Calculated properties

Li2PtTe (Cmcm); r2SCAN+rVV10; mass per unit volume 7.39 g/cm3; cohesive energy of the solid 3.70 eV atom⁻¹; N(EF) 0.132 per eV per atom
zircon-type ZrSiO4; DFT-r2SCAN (remark: without LO-TO splitting); highest-frequency Γ mode without LO–TO splitting 1011 cm-1; vs observed: highest zone-centre phonon 1008 cm⁻¹ (zircon, tetragonal, Raman spectroscopy)
Ag2 Sc2 Tc1 (I4/mmm, no. 139); DFT-r2SCAN; ρ(300 K) for 8 nm × 8 nm wire from r2SCAN 15.4 μΩ·cm
Ba1 S2 Sr1 (R-3m, no. 166), gap: HSE06, wavelength: 589, thickness: 500; r2SCAN with independent particles and HSE06's gap, at 589 nm; refractive index at 589 nm (for photon energies below the direct gap) 2.17; double refraction at 589 nm (if that is longer than the direct-gap wavelength) 0.006
O3 Ti2 (Immm, no. 71); r2SCAN+rVV10; lowest principal plasma energy 3.44 eV; flat-surface solar absorptance 44 %; negative of the ratio of the real to the imaginary part of the permittivity at 633 nm 0.08; R(633 nm) 51 %; absolute reflectance anisotropy between polarizations at 633 nm 70 points; luminous transmittance in daylight (10 nm film) 53 %
N3 Ta1 Th1 (Pm-3m, no. 221); DFT-r2SCAN; E_form -1.49 eV atom⁻¹
F12 Hg3 Rb2 Sn2 (C2/m, no. 12); r2SCAN+rVV10 with independent particles and HSE06's gap, where absorption reaches 1 per μm (remark: by direct transitions alone, 0.10 eV above the indirect gap); photon energy at which the absorption coefficient reaches 1 μm⁻¹ 3.50 eV
SnGeS2 (Pmc21); DFT-HSE06; E_form -0.33 eV atom⁻¹